Calculated properties

SnBiSbTe4, two-dimensional crystal by PBEsol -> enthalpy of formation -0.17 eV per atom
ordered Ta0.5Nb0.5S2 [P-6m2, hexagonal], neutral antisite Nb on the Ta sublattice, 24-atom supercell, elemental reference states by rVV10 (remark: doubtful: the cells may differ in a second way, such as a distortion that only some of them made, so their differences needn't come from the stated change) -> energy of formation -0.11 eV
lautite (CuAsS) [Pnma, orthorhombic], (100) surface, 11.2 Å slab by MACE-MPA-0 (machine-learned potential) -> surface energy per unit area 0.35 J/m^2
(10-10)-oriented FeCo2Si6 surface [P-3m1, trigonal], 13.0 Å slab by PBE (remark: doubtful: it includes the strain energy of another functional's geometry) -> surface energy per unit area 1.87 J/m^2
NbS2Cl2 [C2/m, monoclinic], two-dimensional crystal, 2-layer stack by LDA -> computed band gap 1.44 eV [measured: bulk NbS2Cl2 (C2/m): band gap 1.89 eV (single crystal, 298 K, indirect, optical absorption)]
Zr2N [P4_2/mnm, tetragonal], Se-on-N substitution, 1 of 8 replaced by PBEsol -> ΔE_sub 3.07 eV
TiMoC [P3m1], neutral Mo interstitial, 27-atom cell, from the pure elements by PBEsol (remark: doubtful: it includes the strain energy of another functional's geometry) -> energy of formation 5.08 eV
(001)-oriented LiSbS2 surface [C2/c, monoclinic], 5.5 Å slab by PBEsol -> ⟨d_NN⟩ 2.435 Å, slab thickness between the outermost nuclei 2.923 Å, shortest interatomic contact 2.396 Å
Sc2In4O9 [Cm, monoclinic] by PBE (remark: doubtful: it includes the strain energy of another functional's geometry) -> enthalpy of formation -2.15 eV per atom
ordered ZnS0.5Se0.5 [P3m1, trigonal], Cu-on-Zn substitution (next to 3 S and 1 Se), +3% biaxial strain in the (0001) plane, 1/18 doping by PW91 (remark: doubtful) -> total spin moment m_s of the cell 0.299 μ_B, highest spin magnetic moment among all atomic sites 0.123 μ_B
magnesium metagermanate [C2/m, monoclinic], neutral antisite Ge on the Mg sublattice, cell size N_atoms = 30 by HSE06@PBE -> computed largest energy gap near the Fermi level 2.133 eV, computed energy of the lowest unoccupied state relative to the highest occupied state 1.956 eV [measured: undoped MgGeO3 (Pbca): optical gap 5.68 eV (polycrystal, 295 K, diffuse reflectance)]
(10-10)-oriented 4H-metallic silver surface [P6_3/mmc, hexagonal], 9.9 Å slab by EAM (force field) -> surface energy per unit area 0.66 J/m^2 [measured: Ag (Fm-3m): mean surface energy 1.14 J/m²]